First-principles data

rev-vdW-DF2 predicts that intermetallic NbW<sub>3</sub>Mo<sub>2</sub>(110) surface (Imma, No. 74) (film thickness 6.1 Å) has a calculated E<sub>gap</sub> of 0.00 eV. OFR2 predicts that D1a WNi<sub>4</sub>(101) surface (film thickness 11.9 Å) has a vacuum work function of 4.72 eV. DFT (PBEsol) predicts that Zr2N (I41/amd) has a volume per atom of 16.0 A^3/atom. r²SCAN+rVV10 gives the strontium nickel silicide SrNiSi<sub>2</sub> (R-3m, No. 166) an E<sub>form</sub> of -0.59 eV atom⁻¹. PET-OMat-S (machine-learned potential) predicts that AgHg2TlS4 (I-42m) has an E<sub>form</sub> of -0.14 eV atom⁻¹. hybrid DFT (HSE06) predicts that tetragonal SiS<sub>2</sub> (I-42d, No. 122) has a unit-cell parameter a of 5.577 Å and a c-axis lattice parameter of 8.663 Å. In experiments on it, a = 5.42, c = 8.718 Å (diffraction). HISS predicts that the (100) surface plane of tin germanide SnGe<sub>3</sub> (C2, No. 5) (10.4 Å layer with hydrogen surface passivation) has a calculated minimum direct energy gap of 1.749 eV. HSEsol predicts that intermetallic Rh<sub>2</sub>PdZn<sub>9</sub> (P4/mmm, No. 123) has a mean density of states in a window of roughly ±0.4 eV centred on E<sub>F</sub> of 0.314 states/eV per atom. DFT (PBEsol) gives the point defect Fe<sub>Al</sub> in γ′-Ni<sub>3</sub>Al (Pm-3m, No. 221) (12.5% Fe doping) a mean density of states in a window of roughly ±0.4 eV centred on E<sub>F</sub> of 0.920 states/eV per atom, a near-E<sub>F</sub> spin polarization of -22.81 %, a cell spin magnetic moment of 9.479 μ_B and a maximum spin magnetic moment on a single atom of 2.819 μ_B. DFT (r2SCAN) predicts that BaSn2Ge2 (I4/mmm) has a unit-cell parameter a of 5.005 Å, a c-axis lattice parameter of 11.43 Å, a ρ<sub>calc</sub> of 6.030 g/cm³, a ⟨d<sub>NN</sub>⟩ of 3.025 Å and a minimum interatomic distance of 2.757 Å. PET-OMat-S (machine-learned potential) gives Ni substituting for Ir in L10 VIr (P4/mmm) (1 in 16) a substitution energy of 0.63 eV. DFT (r2SCAN) gives intermetallic Sc<sub>3</sub>CoAg<sub>2</sub> (Cmmm, No. 65) an E<sub>form</sub> of -0.25 eV atom⁻¹.